At the GGA-PBEsol level, Co2Se3 (No. 148) shows a calculated bandgap of 0.0 eV.

Measurements on unstrained PbHfS3 (Pnma) find a volume of 23.40 Å³/atom (diffraction). At the r²SCAN level, PbHfS3 (No. 161) (-0.8% (0001) biaxial strain) shows a V/N of 24 Å³/atom.

According to HSE, PtPd2Cu (P4/mmm) (remark: without LO-TO splitting) has a highest optical phonon frequency at Γ of 228 cm⁻¹.

According to rev-vdW-DF2, CuIrCl6 (C2/m) has a mean density of states in a window of roughly ±0.2 eV centred on EF of 1.072 states/eV per atom.

At the HSE level, HgPbZn2S3Se (Cm) shows a me* of 0.30 m_0.

At the PET-OMat-S (machine-learned potential) level, Fe2MnNi4 (No. 44) shows a minimum optical phonon frequency ω_min at the Γ point (imaginary modes negative) of 94.45 cm⁻¹.

According to PET-OMat-S (machine-learned potential), RuAgF6 (No. 148) (+2.4% [0001] uniaxial strain) has a V/N of 16 Å³/atom.

Experimentally, C2H8ClN5O (P-1) has a volume of 9.67 Å³/atom (120 K, diffraction). At the r2SCAN+D3(BJ) level, C2H8ClN5O (P-1) shows a V/N of 9 Å³/atom.

At the DD-r2SCANH level, RaMnTeO6 (No. 149) (4 GPa) shows a calculated bandgap of 4.7 eV.

According to rev-vdW-DF2, Pd3TeSSe4 (No. 156) ((0001) plane strained biaxially by +1.5%, remaining dimensions unchanged) has a mean density of states in a window of roughly ±0.2 eV centred on EF of 0.454 states/eV per atom, an E_strain of 5.140 meV/atom and a mean biaxial stress (tension positive) of 2.658 GPa.

According to GGA-PBEsol, KMnC3N3 (Fm-3m) has a net magnetization of 0.1 μB/atom.

At the rVV10 level, Nb2MoGe2Si4 (No. 5) (6 GPa) shows a mean density of states in a window of roughly ±0.2 eV centred on EF of 0.352 states/eV per atom.

According to r²SCAN, BaSrAl4Se4Te4 (No. 21) has a calculated Eg^dir of 2.921 eV.

At the HSE level, Y2MnNi4Sb3 (P-4m2) (remark: doubtful: it includes the strain energy of another functional's geometry) shows a formation energy of -0.7 eV per atom.

In experiments on unstrained V3Si (Pm-3n), the volume is 13.15 Å³/atom (diffraction). According to r²SCAN, A15 V3Si (No. 223) (+1.5% [111] uniaxial strain) has a V/N of 13 Å³/atom.

At the MACE-MPA-0 (machine-learned potential) level, CoSn2 (No. 140) (-2.25% strain along [001], no Poisson relaxation) shows an E_strain of 5.419 meV/atom and a uniaxial tensile stress (negative in compression) of -4.288 GPa.

At the r²SCAN level, GaAl4P4As (No. 160) (under +1.2% shear between [0001] and [11-20]) shows an absorption edge at α = 10 μm⁻¹ of 3.469 eV, an optical reflectance for 589 nm light of 26.59 %, a refractive index at a wavelength of 589 nm of 3.129, an extinction coefficient κ (λ = 589 nm) of 0.000, a refractive index at a wavelength of 193 nm of 1.612 and an extinction coefficient κ (λ = 193 nm) of 3.004.

According to SCAN, CsTlSe (P4/nmm) has a formation energy of -0.8 eV per atom.

According to GGA-PBEsol, Rb2FeSe2 (No. 72) (remark: doubtful) has a direction-averaged hole mass mh (harmonic mean) of 1.611 m_0.

According to MACE-MPA-0+D3(BJ) (machine-learned potential), Bi4STe5 (No. 8) has a GH of 17.15 GPa, a modulus of elasticity (Hill average) of 44.57 GPa and a Voigt-Reuss-Hill Poisson ratio ν_VRH of 0.299.

At the GGA-PBEsol level, TiNb4C4 (I4/m) (-2% uniaxial strain along [110]) shows a mean density of states in a window of roughly ±0.2 eV centred on EF of 0.474 states/eV per atom, an E_strain of 6.281 meV/atom and a uniaxial tensile stress (negative in compression) of -8.518 GPa.

At the GGA-PBEsol level, VMnFeMg (No. 215) (remark: doubtful) shows a V/N of 13 Å³/atom.

According to WC, Pb4HgSe5 (No. 139) (remark: doubtful: it includes the strain energy of another functional's geometry) has a formation energy of -0.5 eV per atom.

According to PET-OMat-S (machine-learned potential), TaWSi3C5 (No. 156) has a minimum optical phonon frequency ω_min at the Γ point (imaginary modes negative) of 44.78 cm⁻¹.